Q: What does GGA-PBEsol give for Ti6PtSn2 (P-62m) (remark: without LO-TO splitting)?
A: The ω_max(Γ) is 270 1/cm.

Q: What does HSE06 hybrid DFT give for TaIrRhIn (I4̄m2)?
A: The lowest optical phonon frequency at Γ (imaginary shown as negative) is 89.62 1/cm.

Task: estimate the HSE06 hybrid DFT result for Ca₂Au (I4/mmm) (on the lattice of Ca2Rh) (remark: doubtful).
Answer: density of states within about 0.2 eV of the Fermi energy 0.596 states/eV per atom

Q: What does HSE06 hybrid DFT give for Ba₃ZrSnPbO₉ (P3m1)?
A: The volume per atom is 14.7 Å^3/atom.

As measured, CsSnCl3 (cubic perovskite, Pm-3m) has a band gap of 2.83 eV (powder, 300 K, UV-visible diffuse reflectance).
Task: estimate the HSE06 hybrid DFT result for caesium tin chloride (I4/mcm).
Answer: calculated smallest direct gap 1.617 eV

Task: estimate the GGA-PBEsol result for Ir₄Pt₂NiRhAl₄ (I4mm).
Answer: formation energy from the elements -0.53 eV atom⁻¹

When unstrained Nb (Im-3m) is measured, the volume is 17.98 Å³/atom (diffraction).
Task: estimate the PET-OMAD-S (machine-learned potential) result for omega-phase columbium (+3% uniaxial strain along [1-100]).
Answer: volume per atom 18.0 Å^3/atom

Q: What does r2SCAN meta-GGA give for ordered AlAs₀.₄P₀.₆ (R3m) (+0.75% biaxial strain in the (0001) plane)?
A: The lattice strain Δd/d0 of the (0001) planes is -0.368 %.